PET-MAD-S 1.6 (machine-learned potential) gives AuAg7Ca2P4 (space group Pm, #6) (remark: doubtful: the cell and its end members may not have kept one structure) a mixing energy relative to CaAg4P2 and CaAu4P2 in the P42/mnm structure of -0.928 meV per atom. r2SCAN predicts that trilayer nickelate Ni3La4O8 has an electronic DOS in a window of about ±0.4 eV centered on the Fermi energy of 0.193 states/eV per atom, a degree of spin polarisation around EF of -31.34 % and a maximum atom-resolved spin moment of 0.740 Bohr magnetons. r2SCAN predicts that the (110) surface of Co2ZnGe (space group P4/mmm) (10.0 Å film) has a mean nearest-neighbor separation of 2.390 angstrom, a height difference between the highest and lowest nuclei in the film of 8.554 angstrom and a minimum interatomic distance of 2.294 angstrom. MACE-MPA-0 (machine-learned potential) predicts that Pt3PdNb6Ta6 (space group R3, #146) has a G_VRH of 84.44 GPa, a VRH-averaged elastic modulus E of 224.6 GPa, an ω_max(Γ) of the simulation cell of 174.0 cm-1, a mixing energy relative to Ta3Nb3Pt2 and Ta3Nb3Pd2 in the R32 structure of -0.820 meV per atom, a Poisson's ratio νH in the Hill approximation of 0.330 and a longitudinal acoustic velocity (polycrystalline average) of 4.877 km s⁻¹. r2SCAN predicts that a neutral O self-interstitial (O_i) in V2SrBa2O8 (space group R-3m, #166) (26-atom supercell) has a net μ_spin per cell of 2 Bohr magnetons and a maximum atom-resolved spin moment of 1.102 Bohr magnetons. rev-vdW-DF2 predicts that FeNi (space group I41/amd, #141) has a magnetic moment of 1.6 μ_B/atom. In the lab, Fe0.5Ni0.5 (alloy, Fm-3m) shows a saturation moment per atom of 1.69 μB (experimental value quoted from Swartzendruber et al.). HSE06 gives neutral antisite Zn on the Mo sublattice (Zn_Mo) in Al3Zn9Mo2 (space group P-3m1, #164) (42-atom supercell) (remark: doubtful: the average over energy may be far from the value at the Fermi level itself, and can even change the other way) an electronic DOS in a window of about ±0.4 eV centered on the Fermi energy of 0.194 states/eV per atom. HSE06 predicts that Cl on the Sn site (Cl_Sn) in antiperovskite SnCa3O (1 out of 7) (remark: doubtful: it includes the strain energy of another functional's geometry) has a substitutional energy of 2.0 eV.